| Formula | Symmetry | System | Method | Remark | Result | measured |
|---|---|---|---|---|---|---|
| La3Au8In3 | #2 | - | v2-sregTM | - | density of states within about 0.4 eV of the Fermi level 0.521 states/eV per atom | - |
| LiTaO3 | #2 | substitutional N on the O site (site 2 of 3), 1 of 18 replaced | r2SCAN+D3(BJ)-ATM | - | net spin moment of the cell 1 μB; largest spin moment on one atom 0.665 μB | - |
| ordered BaIn2.5Al1.5 | #21 | substitutional Ga on the Al site (5-fold site), 1 of 9 replaced | optB88-vdW | doubtful: it includes the strain energy of another functional's geometry | substitution energy -0.11 eV | - |
| AuNi3Sn3 | #8 | (010) surface plane, 10.0 Å slab | r2SCAN | - | density of states within about 0.2 eV of the Fermi level 0.603 states/eV per atom | - |
| Ba2VO4 | #139 | (001) surface plane, 6.6 Å slab | r2SCAN | - | ionization potential 1.08 eV | - |
| NbW | #38 | - | PBEsol | - | volume 16.4 Å³ per atom | - |
| Hf2FeNi6 | #12 | - | MACE-MPA-0 (machine-learned potential) | - | energy of formation -0.41 eV per atom | - |
| U2Pt2Sn | P4/mbm | - | rVV10 | - | volume 23.1 Å³ per atom | - |
| InAl2AsSb2 | #44 | - | HSE06 | - | lattice constant a 4.351 Å; lattice constant b 12.96 Å; lattice constant c 6.139 Å; density 4.675 g/cm³; mean distance to the nearest neighbour 2.564 Å; shortest distance between two atoms 2.463 Å | - |
| Fe3Co4PdB8 | #1 | - | PET-OMat-S (machine-learned potential) | - | energy of formation -0.27 eV per atom | - |
| YNi2Zn4 | - | (100) thin film, thickness ≈ 10 Å, indices referred to the ordered cell, Ag substituted for the outermost Zn | r2SCAN | - | density of states within about 0.2 eV of the Fermi level 0.725 states/eV per atom | - |
| HfRh3B | #221 | neutral missing Hf atom, supercell of 35 atoms | HSE06 | doubtful: the moment doesn't fit the electron count, so bands are partly filled on this k-mesh | calculated gap between filled and empty levels 0.000 eV; net spin moment of the cell 1.254 μB; largest spin moment on one atom 0.102 μB | - |
| Zr2Zn3 | #63 | - | LDA | - | density of states within about 0.2 eV of the Fermi level 0.995 states/eV per atom | - |
| LaPd4ZnAl2 | R-3m | In substituting for Zn, 1 in 4 | OFR2 | doubtful: it includes the strain energy of another functional's geometry | substitution energy 0.62 eV | - |
| Fe5CoPt4 | #47 | substitutional Ni on the Co site, 1 of 4 replaced | r2SCAN+rVV10 | - | density of states within about 0.4 eV of the Fermi level 0.649 states/eV per atom; spin polarisation near the Fermi level -61.83 %; net spin moment of the cell 75.18 μB; largest spin moment on one atom 3.317 μB | - |
| RhCu2 | #164 | - | PBEsol | - | calculated band gap 0.00 eV | - |
| KLi2F3 | #139 | - | LDA | - | mean electron mass 0.61 electron masses | - |
| Fe6CoNi3 | #99 | - | SevenNet-l3i5 (machine-learned potential) | - | energy of formation -0.06 eV per atom | - |
| ScPd | #63 | (110) surface plane, 9.4 Å slab | r2SCAN | - | surface energy 1.51 J/m² | - |
| Y2Pd6Sb3 | P-62m | - | MACE-MPA-0 (machine-learned potential) | - | volume 20.7 Å³ per atom | - |
| CrNi5 | #189 | - | SevenNet-l3i5 (machine-learned potential) | - | elastic constant C44 65.50 GPa; Poisson's ratio (Hill average) 0.348; longitudinal speed of sound in a polycrystal 6.247 km/s; transverse speed of sound in a polycrystal 3.015 km/s; elastic Debye temperature 455.0 K | - |
| Cu2ZnGeSe4 | Fmm2 | - | PBEsol | - | volume 21.5 Å³ per atom | Cu2ZnGeSe4 (I-42m): volume 21.73 Å³/atom (diffraction) |
| Ti2Pd3Ag | P4/mmm | - | EAM (force field) | - | bulk modulus 127 GPa | - |
| TaW2Mo | - | (010) thin film, thickness ≈ 11 Å, indices referred to the ordered cell, Nb substituted for the outermost Mo | HSE06 | - | work function 4.82 eV | - |